Calculated properties

## KAuC2 (P4/mmm)
PBEsol results
lattice constant a: 4.227 Å
lattice constant c: 5.179 Å

## PtPd3Te8 (P-3m1)
r2SCAN results
lattice constant a: 4.068 Å
lattice constant c: 21.07 Å
density: 8.445 g/cm³
mean distance to the nearest neighbour: 2.716 Å
shortest distance between two atoms: 2.709 Å

## ordered Hf0.25Ti0.75N (C2/m), tungsten dopant on a titanium site (site 2 of 3), substitution level 1/18
r2SCAN results
lattice constant a: 10.12 Å
lattice constant b: 3.058 Å
lattice constant c: 10.61 Å
mean distance from the doped site to its 6 nearest neighbours: 2.191 Å
change in volume per atom: 0.240 %

## perovskite LaNiO3 (R-3c)
r2SCAN results
lattice constant a: 5.461 Å
lattice constant c: 13.08 Å
measured: a = 5.462, c = 13.178 Å (trigonal (rhombohedral) perovskite, 300 K, hexagonal setting, powder XRD)

## Pd3S (Cmcm), Te substituting for S, 25% Te
r2SCAN results
lattice constant a: 7.587 Å
lattice constant b: 5.484 Å
lattice constant c: 6.282 Å
mean distance from the doped site to its 6 nearest neighbours: 2.538 Å
change in volume per atom: 3.525 %

## CaV2O6 (C2/m), tantalum dopant on a calcium site, 25% Ta-doped
PBEsol results
remark: doubtful: the cells may differ in a second way, such as a distortion that only some of them made, so their differences needn't come from the stated change
lattice constant a: 10.65 Å
lattice constant b: 3.498 Å
lattice constant c: 7.184 Å
change in volume per atom: -0.007 %

## PdNi2Zn3, (110) film, about 8 Å thick
PBEsol results
lattice constant a: 3.900 Å
lattice constant b: 9.653 Å
mean distance to the nearest neighbour: 2.460 Å
height between the outermost atoms: 6.016 Å

## La2LuScO6 (P-6m2), sulfur dopant on an oxygen site (next to 3 Lu), substitution level 1/24
HSE06 results
lattice constant a: 3.846 Å
lattice constant c: 12.42 Å
mean distance from the doped site to its 3 nearest neighbours: 2.451 Å
change in volume per atom: 2.161 %

## Hf2SeTe3 (P-3m1)
r2SCAN+D3(BJ) results
lattice constant a: 7.828 Å
lattice constant c: 6.708 Å

## HfZr2Pt4Sb4 (Fmm2), cobalt dopant on a platinum site, substitution level 1/12
r2SCAN results
lattice constant a: 8.950 Å
lattice constant b: 8.968 Å
lattice constant c: 12.52 Å
mean distance from the doped site to its 7 nearest neighbours: 2.607 Å
change in volume per atom: -1.183 %

## Mn2CoSi (Pmmm), nickel dopant on a silicon site, substitution level 1/8
r2SCAN results
remark: doubtful
lattice constant a: 2.999 Å
lattice constant b: 3.918 Å
lattice constant c: 3.973 Å
mean distance from the doped site to its 8 nearest neighbours: 2.496 Å
change in volume per atom: 3.997 %

## Cd2InSbO6 (R3)
r2SCAN results
lattice constant a: 5.561 Å
lattice constant c: 14.10 Å

## Ca2Zn2In (P4/mbm)
r2SCAN results
lattice constant a: 7.645 Å
lattice constant c: 4.159 Å

## HfSiO4 (I41/amd)
HSE06 results
lattice constant a: 6.591 Å
lattice constant c: 5.959 Å
measured: a = 6.581 Å (zircon type (hafnon), synthetic)

## MgMn5O8 (I-4m2), Re substituting for Mn (site 1 of 2), 1 in 10
r2SCAN results
remark: not the ground state; doubtful
lattice constant a: 5.876 Å
lattice constant c: 9.120 Å
change in volume per atom: 1.182 %

## In2Te3 (C2/m)
HSE06+D3 results
lattice constant a: 15.35 Å
lattice constant b: 4.229 Å
lattice constant c: 11.28 Å
density: 5.611 g/cm³
mean distance to the nearest neighbour: 2.790 Å
β of the conventional cell: 98.16 °
measured: In2Te3 (cubic, F-43m): density 5.75 g/cm³ (298 K)

## Cr4Al13Si4 (I-4m2), tin dopant on a silicon site, substitution level 1/8
PBEsol results
lattice constant a: 7.696 Å
lattice constant c: 10.88 Å
mean distance from the doped site to its 4 nearest neighbours: 2.611 Å
change in volume per atom: 1.655 %

## Cu2ZnSnS4 (I-4), calcium dopant on a zinc site, substitution level 1/4
r2SCAN results
lattice constant a: 5.445 Å
lattice constant c: 11.02 Å
mean distance from the doped site to its 4 nearest neighbours: 2.642 Å
change in volume per atom: 3.008 %

## ordered Ge0.5Si3Sn0.5C3 (Cm)
r2SCAN results
lattice constant a: 14.31 Å
lattice constant b: 3.215 Å
lattice constant c: 8.039 Å

## TaTiMo2Al12 (I4/mmm)
r2SCAN results
lattice constant a: 5.377 Å
lattice constant c: 16.81 Å

## Sn5Ge7Si4 (P3m1)
r2SCAN results
lattice constant a: 4.160 Å
lattice constant c: 27.44 Å

## wolframite-type NiMoO4, rhodium dopant on a nickel site, substitution level 1/4
r2SCAN results
remark: not the ground state
lattice constant a: 4.564 Å
lattice constant b: 5.659 Å
lattice constant c: 4.900 Å
mean distance from the doped site to its 6 nearest neighbours: 2.033 Å
change in volume per atom: 0.576 %

## ordered In0.75Al0.25P0.5As0.5 (Cmm2), tin dopant on an arsenic site, substitution level 1/8
r2SCAN results
lattice constant a: 8.329 Å
lattice constant b: 8.393 Å
lattice constant c: 5.943 Å
mean distance from the doped site to its 4 nearest neighbours: 2.704 Å
change in volume per atom: 1.586 %

## Ba6IrO2 (C2/m)
r2SCAN results
lattice constant a: 15.07 Å
lattice constant b: 4.428 Å
lattice constant c: 12.28 Å